At the r²SCAN+U+rVV10 level, Tl3FeCl5 [I422, tetragonal] shows a mean atomic volume of 27.5 Å³/atom. Experimentally, Tl3FeCl5 (I4/mcm) has a volume of 28.89 Å³/atom (diffraction).

At the r2SCAN meta-GGA level, Ta3B4 [Immm, orthorhombic] shows a mean atomic volume of 10.3 Å³/atom. When it is measured, the volume is 10.30 Å³/atom (diffraction).

At the r2SCAN meta-GGA level, Bi4V2O11 [Cm, monoclinic] shows a mean atomic volume of 15.1 Å³/atom.

According to r²SCAN+U, MnIn2F6 [P-1, triclinic] has a mean atomic volume of 13.8 Å³/atom.

At the r²SCAN+U level, Ag2NiF4 [Pbam, orthorhombic] shows a mean atomic volume of 12.9 Å³/atom.

According to r2SCAN meta-GGA, olivine-type NaHoGeO4 has a mean atomic volume of 13.7 Å³/atom. Experimentally, NaHoGeO4 (Pnma) has a volume of 13.85 Å³/atom (diffraction).

At the r²SCAN+rVV10 level, BaPb2(CO3)2F2 [R-3m, rhombohedral] shows a mean atomic volume of 13.6 Å³/atom. When it is measured, the volume is 14.03 Å³/atom (293 K, diffraction).

At the r2SCAN meta-GGA level, Y2GeMoO8 [I-4] shows a mean atomic volume of 11.9 Å³/atom.

According to r²SCAN+rVV10, Cd2SnGeAs4 [I-4, tetragonal] has a mean atomic volume of 26.4 Å³/atom.

According to r²SCAN+rVV10, platinum(IV) sulfate (Pt(SO4)2) [C2/m, monoclinic] has a mean atomic volume of 12.8 Å³/atom.

At the r2SCAN meta-GGA level, AgPS [Pnma] shows a mean atomic volume of 20.8 Å³/atom.

According to r2SCAN meta-GGA, Ruddlesden–Popper K2La2Ti3O10 has a mean atomic volume of 13.2 Å³/atom.

According to r²SCAN+rVV10, CdAlSbS [R3m, rhombohedral] has a mean atomic volume of 27.0 Å³/atom.

At the r²SCAN+rVV10 level, I-copper tungsten selenide shows a mean atomic volume of 23.5 Å³/atom.

At the r2SCAN meta-GGA level, Bi3O3S [R-3, rhombohedral] shows a mean atomic volume of 20.2 Å³/atom.

At the r²SCAN+rVV10 level, NaAlTe2 [I4/mcm, tetragonal] shows a mean atomic volume of 28.7 Å³/atom.

According to r2SCAN meta-GGA, hexagonal lithium peroxide has a mean atomic volume of 8.0 Å³/atom. In experiments on Li2O2 (P63/mmc), the volume is 8.47 Å³/atom (diffraction).

According to r2SCAN meta-GGA, antifluorite lithium selenide [Fm-3m, cubic] has a mean atomic volume of 17.9 Å³/atom. As measured, it has a volume of 18.05 Å³/atom (diffraction).

According to r²SCAN+rVV10, zinc dicyanamide (ZnC4N6) [Pnma, orthorhombic] has a mean atomic volume of 15.0 Å³/atom. As measured, it has a volume of 15.53 Å³/atom (123 K, diffraction).

According to r2SCAN meta-GGA, Ba2IrO4 [P4/mmm] has a mean atomic volume of 19.2 Å³/atom.

According to r2SCAN meta-GGA, Ba4Ti3O10 [I4/mmm, tetragonal] has a mean atomic volume of 13.8 Å³/atom.

At the r²SCAN+rVV10 level, LaYTe3 [Cmcm, orthorhombic] shows a mean atomic volume of 33.6 Å³/atom.

At the r2SCAN meta-GGA level, BaY2PdO5 [P4/mbm, tetragonal] shows a mean atomic volume of 13.9 Å³/atom. In experiments on it, the volume is 13.78 Å³/atom (diffraction).

At the r2SCAN meta-GGA level, Mn2SiSe4 olivine shows a mean atomic volume of 22.9 Å³/atom.